Computed values

Calculations on trigonal CaMg<sub>2</sub>As<sub>2</sub> [#164] with DFT-r2SCAN yield a formation enthalpy of -1.14 eV per atom.
Calculations on trigonal Hf<sub>3</sub>ZrBi<sub>2</sub>P<sub>2</sub> [#156] with SCAN+rVV10 yield an electronic density of states near the Fermi level (within about 0.2 eV) of 0.235 states/eV per atom.
Calculations on orthorhombic CsPbI<sub>3</sub> [#63] with DFT-PBEsol yield a mean atomic volume of 44.3 A^3/atom. When CsPbI3 (Pnma) is measured, the volume is 44.39 Å³/atom (293 K, diffraction).
Calculations on TaNb3Pt [Cm] with DFT-PBEsol yield an electronic density of states near the Fermi level (within about 0.4 eV) of 0.833 states/eV per atom, a Voigt–Reuss–Hill shear modulus of 77.87 GPa, a VRH Young's modulus of 208.4 GPa, a maximum zone-centre vibrational frequency of the computational cell of 249.6 cm⁻¹, a mixing enthalpy with respect to I4/m Ta<sub>4</sub>Pt and I4/m Nb<sub>4</sub>Pt of -1.479 meV atom⁻¹ and an isotropic Poisson ratio (VRH) of 0.338.
With DFT-PBEsol, we obtain for trigonal CoPdAg<sub>2</sub>In [#156] (+2.4% biaxial strain in the (0001) plane) (remark: without LO-TO splitting) a top zone-centre optical mode of 188 cm⁻¹.
Calculations on orthorhombic Au<sub>2</sub>HgSiS<sub>2</sub>Se<sub>2</sub> [#42] (on the lattice of Ag2HgSiS2Se2) with DFT-PBEsol yield a lowest zone-centre optic mode frequency (negative when imaginary) of -31.29 cm⁻¹.
Calculations on rhombohedral CsScO<sub>2</sub> [#166] with DFT-HSE06 yield a calculated E<sub>g</sub>^dir of 4.064 eV.
Calculations on orthorhombic KRbZnSe<sub>2</sub> [#46] with DFT-PBEsol yield a Voigt–Reuss–Hill shear modulus of 9.97 GPa, a VRH Young's modulus of 26.07 GPa, a maximum zone-centre vibrational frequency of the computational cell of 222.0 cm⁻¹, a mixing enthalpy with respect to Ibam K<sub>2</sub>ZnSe<sub>2</sub> and Ibam Rb<sub>2</sub>ZnSe<sub>2</sub> of 3.332 meV atom⁻¹, an isotropic Poisson ratio (VRH) of 0.307 and a longitudinal wave velocity of the polycrystalline aggregate of 3.054 km s⁻¹.